Computed values

Formula  Symmetry  Case  experimental value  Functional  Remark  Result
gallium mononitride (GaN)  -  -  a = 3.18, c = 5.166 Å (hexagonal)  DFT (PBEsol)  -  lattice constant a 3.181 Å; c-axis length 5.182 Å
wurtzite GaN with Ca on 8.33% of the cation sites and Ge on 8.33% of the cation sites  -  stress-free, one quasi-random Ga40Ca4Ge4N48 cell  -  DFT (r2SCAN)  not checked against measurements  a 3.226 Å; unit-cell parameter c 5.243 Å
hexagonal cobalt metal (Co)  P63/mmc  -  -  DFT (PBEsol)  -  lattice constant a 2.457 Å; c-axis length 3.969 Å
rutile-phase TiO2 doped substitutionally with 1 Dy in place of Ti and interstitially with 1 H per 8 formula units  -  lowest-energy arrangement identified, zero stress, space group P1, ideal rutile cell setting with a ≤ b  -  DFT-LDA  not checked against measurements  lattice constant a 4.560 Å; b-axis length 4.713 Å; c-axis length 2.996 Å; volume per f.u. 32.16 Å3; maximum angular distortion of the unit cell from 90° 2.6 °
rock salt AlN with Dy on 33.3% of the cation sites  -  stress-free, one quasi-random Al32Dy16N48 cell  -  DFT (PBEsol)  not checked against measurements  a 4.444 Å
Heusler InZrNi2  Fm-3m  -  a = 6.288 Å  DFT (r2SCAN)  -  lattice constant a 6.269 Å
zinc blende GaN with Li on 4.17% of the cation sites and Zr on 8.33% of the cation sites  -  stress-free, one quasi-random Ga42Zr4Li2N48 cell  -  DFT (r2SCAN)  not checked against measurements  a 4.546 Å
rock salt GaN with Zr on 6.25% of the cation sites and compensating vacancies on 2.08% of the cation sites  -  stress-free, one quasi-random Ga44Zr3N48 cell  -  DFT (PBEsol)  not checked against measurements  a 4.251 Å
wurtzite-type GaN containing Hf at 6.25% of cation sites and charge-balancing cation vacancies at 2.08% of cation sites  -  zero stress, one Ga44Hf3N48 special quasirandom structure (SQS)  -  DFT (r2SCAN)  not checked against measurements  a 3.212 Å; unit-cell parameter c 5.200 Å
orthorhombic PdY  Cmcm  -  -  DFT (r2SCAN)  -  lattice constant a 3.7325 Å; cell length b 10.4854 Å; c-axis length 4.5607 Å
TiO2 with a rutile-type crystal structure  -  (110) film at +0.5% biaxial strain, space group Imma, the ideal rutile cell's axes a ≤ b  -  DFT-LDA  not checked against measurements; its symmetry isn't settled  lattice constant a 4.558 Å; b-axis length 4.558 Å; c-axis length 2.934 Å; volume per f.u. 30.48 Å3; maximum angular distortion of the unit cell from 90° 0.4 °
fluorite-type PtAl2  Fm-3m  -  a = 5.922 Å (cubic)  RPBE  -  lattice constant a 5.9806 Å
perovskite-structured BaZrO3  -  (001) film at +1% biaxial strain, space group Fmmm, pseudocubic axes a ≤ b  -  DFT-LDA  not checked against measurements; its symmetry isn't settled  lattice constant a 4.187 Å; b-axis length 4.187 Å; c-axis length 4.118 Å; volume per f.u. 72.21 Å3; avg. ∠M–X–M (X = anion linking MX₆ octahedra) 172.1 °
wurtzite-type GaN with lithium substituted on 12.5% and phosphorus on 12.5% of the cation sites  -  zero stress, one Ga36Li6P6N48 special quasirandom structure (SQS)  -  DFT (PBEsol)  not checked against measurements  a 3.156 Å; unit-cell parameter c 5.163 Å
zb-GaN:Ca,Hf with Ca on 12.5% and Hf on 12.5% of cation sites  -  zero stress, one Ga36Ca6Hf6N48 special quasirandom structure (SQS)  -  r2SCAN+rVV10  not checked against measurements  a 4.636 Å
rock salt AlN with Sc on 58.3% of the cation sites  -  stress-free, one quasi-random Sc28Al20N48 cell  -  DFT (r2SCAN)  -  a 4.333 Å
Ruddlesden-Popper Ba3Ti2O7  -  (001) film at +2% biaxial strain, space group Fmm2, the ideal Ruddlesden-Popper cell's axes a ≤ b  -  r2SCAN+rVV10  not checked against measurements  lattice constant a 4.090 Å; b-axis length 4.090 Å; c-axis length 20.897 Å; volume per f.u. 174.81 Å3; avg. ∠M–X–M (X = anion linking MX₆ octahedra) 172.7 °
ZrO2 (polar orthorhombic Pca2₁) doped with Mg on 3.12% of the cation sublattice and charge-balanced by vacancies on 1.56% of O sites  -  (001) film, 0% biaxial strain, one Zr31MgO63 SQS  -  r2SCAN+rVV10  not checked against measurements  a 5.261 Å; b-axis lattice constant 5.059 Å; unit-cell parameter c 5.094 Å
Hf0.25Zr0.75O2:Ge (Pca2₁, Ge on 6.25% of cation sites)  -  zero stress, one Zr23Hf7Ge2O64 special quasirandom structure (SQS)  -  DFT-LDA  not checked against measurements  a 5.222 Å; b-axis lattice constant 4.988 Å; unit-cell parameter c 5.013 Å
Al0.75Sc0.25N:La (16.7 cat%), layered hexagonal structure with the layers fixed flat  -  zero stress, one Al28Sc12La8N48 special quasirandom structure (SQS)  -  DFT (r2SCAN)  not checked against measurements  a 3.566 Å; unit-cell parameter c 4.545 Å
wurtzite-type ZnO with sodium substituted on 8.33% and gallium on 8.33% of the cation sites  -  zero stress, one Zn40Na4Ga4O48 special quasirandom structure (SQS)  -  DFT-LDA  not checked against measurements  a 3.212 Å; unit-cell parameter c 5.166 Å
rutile TiO2 with 6 Sn for Ti in 8 formula units  -  one quasi-random cell, stress-free, space group Cm, the ideal rutile cell's axes a ≤ b  -  r2SCAN+rVV10  not checked against measurements  lattice constant a 4.709 Å; b-axis length 4.709 Å; c-axis length 3.144 Å; volume per f.u. 34.85 Å3
wurtzite-type AlN with zinc substituted on 16.7% and hafnium on 16.7% of the cation sites  -  (0001) film, -3% biaxial strain, one Al32Zn8Hf8N48 SQS  -  r2SCAN+rVV10  not checked against measurements  a 3.117 Å; unit-cell parameter c 5.186 Å
wurtzite GaN with La on 8.33% of the cation sites  -  (0001) film at -1% biaxial strain, one quasi-random Ga44La4N48 cell  -  r2SCAN+rVV10  not checked against measurements  a 3.216 Å; unit-cell parameter c 5.282 Å